Q: What does mBEEF give for body-centered cubic tantalum metal?
A: The near-Fermi-level density of states (DOS, window half-width ≈ 0.2 eV) is 1.304 states/eV per atom and the mean magnitude of the group velocity on the Fermi surface is 6.273 10⁵ m/s.

Q: What does HSE06 give for CaINSr in P63mc?
A: The computed VBM–CBM gap is 3.09 eV.

Q: What does DSH give for ilmenite NiTiO3 in R-3 (remark: not the ground state)?
A: The net magnetic moment μ is 0.40 μ_B/atom.
Experimentally, it has a saturation moment per atom of 0.446 μB (in a saturating field, 1.5 K, pulsed-field magnetisation).

Task: estimate the HSE06 result for Au3Sn in P63/mmc.
Answer: computed VBM–CBM gap 0.00 eV

Task: estimate the PET-MAD-S 1.6 (machine-learned potential) result for CaMgSe2 in R3m (remark: without LO-TO splitting).
Answer: highest-frequency Γ mode without LO–TO splitting 313 cm-1

Q: What does LDA give for Bi3S6Sc in R-3?
A: The directional harmonic mean hole mass ⟨1/m_h*⟩⁻¹ is 0.803 mₑ.

Task: estimate the r²SCAN result for RuTiV2 in F-43m (remark: without LO-TO splitting).
Answer: highest-frequency Γ mode without LO–TO splitting 285 cm-1

Q: What does r²SCAN give for Al2AsB2Bi3 in C2 (remark: doubtful: the gap is so narrow that the bands may be inverted)?
A: The directional harmonic mean hole mass ⟨1/m_h*⟩⁻¹ is 0.043 mₑ.

Q: What does vdW-DF3-opt2 give for CFO3RbSr in P-6m2?
A: The volume is 16.5 Å^3/atom.
Measurements on it find a volume of 16.65 Å³/atom (293 K, diffraction).

Task: estimate the r²SCAN+rVV10 result for SeTa2 in P4/nmm (-1.6% uniaxial strain along [110]).
Answer: near-Fermi-level density of states (DOS, window half-width ≈ 0.2 eV) 0.615 states/eV per atom

Q: What does HSE06 give for Se3Sr2 in I41md (at 1 GPa)?
A: The a-axis length is 5.901 angstrom, the unit cell dimension c is 15.91 angstrom, the ρ_calc is 4.941 g/cc, the mean nearest-neighbour (NN) spacing is 2.786 angstrom, the minimum first-shell distance around Se is 2.382 angstrom and the maximum first-shell bond length around selenium is 3.207 angstrom.

Task: estimate the r²SCAN result for Cu2CdSiSeTe3 in Cm (-1% uniaxial strain along [100]).
Answer: computed VBM–CBM gap 0.68 eV